Calculated properties

When Rb2Mo8O25 (C2/m, No. 12) is calculated with r²SCAN+rVV10, the shear modulus is 29 GPa and the Young's modulus is 71.7 GPa.

We ran r²SCAN+U on CaLaV2O6 (P-1, No. 2) and found that its calculated band gap is 0.56 eV.

We ran DFT-r2SCAN on Zr6RhSn2 (P-62m) and found that its density is 7.47 g/cm³, its energy above competing phases is -5 meV/atom, its cohesive energy is 5.70 eV/atom and its states at Fermi level is 0.93 per eV per atom.

When rhombohedral LaCoO3 is calculated with derived from a Pourbaix diagram (r²SCAN+U, with tabulated energies of ions and oxides), the largest driving force per Co atom to decompose in water at pH 14 from 0.6 to 1.5 V is 0.68 eV.